PBEsol run on MgCdZnO3 (P3m1), (11-20) in-plane biaxial strain of +2%, no out-of-plane cell relaxation finished: lowest zone-center optical phonon frequency (negative if imaginary) = 89.60 cm^-1
PBE run on Ga5N2P2As (R3m), under uniaxial strain of +1% in the [0001] direction finished: cell length a = 3.662 Å, lattice constant c = 45.88 Å, calculated density = 4.802 g/cm^3, average nearest-neighbour interatomic distance = 2.156 Å, minimum first-shell distance around Ga = 1.957 Å, d_max from Ga to its first coordination shell = 2.486 Å
PBEsol run on MoN (P63/mmc), -2% biaxial strain in the (0001) plane finished: density of states at the Fermi level = 0.357 states/eV per atom, energy relative to the unstrained structure = 20.27 meV atom⁻¹, average in-plane normal stress (+ tensile, − compressive) = -16.59 GPa
PET-OMAD-S (machine-learned potential) run on niobium pentoxide (Nb2O5) (I4/mmm), under 2 GPa finished: V/N = 18.6 A^3/atom; vs experiment: Nb2O5 (C2/c) at ambient pressure: volume = 11.91 Å³/atom (diffraction)
AM05 run on Hf2Ti2CN3 (R3m), -1% isotropic strain within the (0001) plane finished: electronic DOS in a window of about ±0.2 eV centered on the Fermi energy = 0.349 states/eV per atom
PBE run on ordered AlAs0.5Sb0.5 (P3m1) finished: cell length a = 4.219 Å, lattice constant c = 6.954 Å, calculated density = 3.882 g/cm^3, average nearest-neighbour interatomic distance = 2.545 Å
LDA run on ZrMoSe3Te (P3m1) finished: electronic DOS in a window of about ±0.2 eV centered on the Fermi energy = 0.417 states/eV per atom
PBE+U run on Co2Ru2O7 (Fd-3m) finished: magnetic moment per atom = 0.29 μ_B/atom
AM05 run on Na2NbSbO6 (R-3) (remark: doubtful: it includes the strain energy of another functional's geometry) finished: E_f = -1.96 eV per atom
MACE-MPA-0+D3(BJ) (machine-learned potential) run on InCu7O4 (C2/m) finished: V/N = 13.7 A^3/atom
r²SCAN run on SrCa3Si8 (C222), -2.4% uniaxial strain along [010] (remark: doubtful) finished: energy relative to the unstrained structure = 5.421 meV atom⁻¹
LDA run on TiSi3O8 (P3m1), +4.5% biaxial strain in the (10-10) plane, other dimensions held finished: orientationally averaged effective hole mass (harmonic average) = 1.488 m0